{"formula": "anti-NiAs-type NbN", "xc": "r²SCAN", "share of the positive part of the expansion at 300 K that modes with a negative Grüneisen parameter cancel, by r2SCAN [%]": 0.00, "mean linear thermal expansion at 300 K in the full quasi-harmonic approximation by r2SCAN [10⁻⁶/K]": 5.0, "experiment": "NbN (fcc, Fm-3m): linear thermal expansion coefficient = 10.1 10⁻⁶/K"}
{"formula": "MoTaCa2O6", "sg": "P21/c", "xc": "r²SCAN", "magnetic moment [μB per atom]": 0.0}
{"formula": "sillenite-type Bi12SiO20", "xc": "r²SCAN+rVV10", "bulk modulus [GPa]": 70, "experiment": "bulk modulus = 63 GPa (powder, synchrotron X-ray diffraction under pressure)"}
{"formula": "In3AsSe3", "sg": "Cm", "xc": "r²SCAN+rVV10", "density [g/cm³]": 5.33, "energy above competing phases [meV/atom]": 18, "cohesive energy [eV/atom]": 3.30}
{"formula": "Ca2Sr2As2O", "sg": "I4/mmm", "xc": "r²SCAN", "electronic permittivity by r2SCAN": 6.76}
{"formula": "In4SbS8", "sg": "F-43m", "xc": "r²SCAN", "bulk modulus [GPa]": 49}
{"formula": "Ta3HfC2", "sg": "P-3m1", "xc": "r²SCAN", "volume [Å³ per atom]": 14}
{"formula": "Co4Zr4Ge7", "sg": "I4/mmm", "xc": "PBEsol", "volume [Å³ per atom]": 15}
{"formula": "Sc2SiTe", "sg": "I41/amd", "case": "temperature: 300, grain: 20, mass of: Si, mass: 127.6", "xc": "Boltzmann equation in the hybrid HSE06, with Si's mass set to 127.6", "mean width of the phonons, as a share of their frequency, at 300 K by the Boltzmann equation in HSE06, with one element's mass changed [%]": 1.25, "share of the lattice thermal conductivity that is tunnelling between modes at 300 K by the Boltzmann equation in HSE06, with one element's mass changed [%]": 2.19, "share of the heat-carrying phonons' scattering that is by four-phonon collisions at 300 K by the Boltzmann equation in HSE06, with one element's mass changed [%]": 8.5, "free path beyond which half of the heat is carried at 300 K by the Boltzmann equation in HSE06, with one element's mass changed [nm]": 28.3}
{"formula": "tetragonal spinel Cr2CuO4", "case": "temperature: 300, grain: 20, mass of: Cu, mass: 16.0", "xc": "Boltzmann equation in r²SCAN+U, with Cu's mass set to 16", "mean width of the phonons, as a share of their frequency, at 300 K by the Boltzmann equation in r2SCAN+U, with one element's mass changed [%]": 2.98, "share of the lattice thermal conductivity that is tunnelling between modes at 300 K by the Boltzmann equation in r2SCAN+U, with one element's mass changed [%]": 5.33, "share of the heat-carrying phonons' scattering that is by four-phonon collisions at 300 K by the Boltzmann equation in r2SCAN+U, with one element's mass changed [%]": 9.8, "free path beyond which half of the heat is carried at 300 K by the Boltzmann equation in r2SCAN+U, with one element's mass changed [nm]": 67.5}
{"formula": "Zn2AgF5", "sg": "Cmcm", "xc": "r²SCAN", "formation energy [eV per atom]": -2.2}
{"formula": "In3PtCa3Ge2", "sg": "P-62m", "xc": "r²SCAN", "density [g/cm³]": 6.49, "energy above competing phases [meV/atom]": -29, "cohesive energy [eV/atom]": 3.75, "states at Fermi level [per eV per atom]": 0.25}
{"formula": "In2AsP", "sg": "P-4m2", "xc": "r²SCAN", "shear modulus [GPa]": 31, "Young's modulus [GPa]": 81}
{"formula": "Cu4Zr3Si2", "sg": "P-62m", "xc": "r²SCAN", "lowest plasma frequency of any direction [eV]": 2.04, "highest plasma frequency of any direction [eV]": 2.30, "plasma frequency along a [eV]": 2.04, "plasma frequency along b [eV]": 2.04, "plasma frequency along c [eV]": 2.30, "root-mean-square Fermi velocity [10⁵ m/s]": 2.58}
{"formula": "Sn3Pd7Mn2", "sg": "I4/mmm", "xc": "r²SCAN", "bulk modulus [GPa]": 148}
{"formula": "(1 3 0)-oriented PtZr3C surface", "sg": "Cmcm", "xc": "r²SCAN", "surface energy [J/m²]": 1.8}
{"formula": "SnRaO3", "sg": "R-3m", "xc": "HSE06", "calculated least direct gap [eV]": 3.75}
{"formula": "Nb8Mo", "sg": "Fmmm", "case": "(001) surface", "xc": "r²SCAN+rVV10", "work function [eV]": 4.7}
{"formula": "CdCu2GeTe3Se", "sg": "Cm", "xc": "r²SCAN+rVV10", "bulk modulus [GPa]": 57}
{"formula": "Bi3SbSe6", "sg": "P21/m", "case": "wavelength: 430, thickness: 500, diameter: 20, bias: 1.2, gap: HSE06, bands: semilocal", "xc": "AMSET (on r²SCAN's bands)", "mobility of electrons in the photodiode [cm²/(V s)]": 32.6, "mobility of holes in the photodiode [cm²/(V s)]": 8.6}
{"formula": "(1 1 2)-oriented Ga4RhLa surface", "sg": "Cmcm", "xc": "r²SCAN", "surface energy [J/m²]": 1.1}
{"formula": "InSc2O", "sg": "Cmcm", "xc": "Boltzmann equation in r²SCAN", "remark": "without scattering by electrons; metallic, and in good metals electrons carry most of the heat; the lattice part leaves out scattering by electrons, so may be too high", "ratio of the best direction's lattice thermal conductivity to the worst's at 300 K by the Boltzmann equation in r2SCAN": 2.94, "lattice thermal conductivity in its worst direction at 300 K by the Boltzmann equation in r2SCAN [W/(m K)]": 4.73, "mean lattice thermal conductivity at 300 K by the Boltzmann equation in r2SCAN [W/(m K)]": 10.46, "mean lattice thermal conductivity in r2SCAN at 300 K in grains of 20 nm [W/(m K)]": 4.45}
{"formula": "(3 1 1)-oriented columbite-type Nb2CaO6 surface", "xc": "r²SCAN", "surface energy [J/m²]": 1.0}
{"formula": "Bi7Cs3Se12", "sg": "Cm", "xc": "r²SCAN+rVV10", "formation energy [eV per atom]": -0.7}